DFT results

## Sn2C3Si3 (P3m1, no. 156)
MACE-MPA-0 (machine-learned potential) results
single-crystal elastic constant C44: 23.62 GPa

## Pd (Fm-3m)
DFT-PBEsol results
single-crystal elastic constant C44: 81.62 GPa
Hill-averaged Poisson ratio: 0.376
polycrystalline longitudinal sound velocity: 4.799 km s⁻¹
transverse acoustic velocity vT in polycrystalline form: 2.142 km s⁻¹
Debye temperature from elastic wave velocities: 294.5 K
experimental value: C44 = 72 GPa (single crystal), Poisson's ratio = 0.39 (polycrystal, 295 K), longitudinal speed of sound = 4540 m/s (fcc, 293 K), transverse speed of sound = 1.958 km/s (298 K, quasi-isotropic), Debye temperature = 271 K (calorimetric, limit T to 0 K)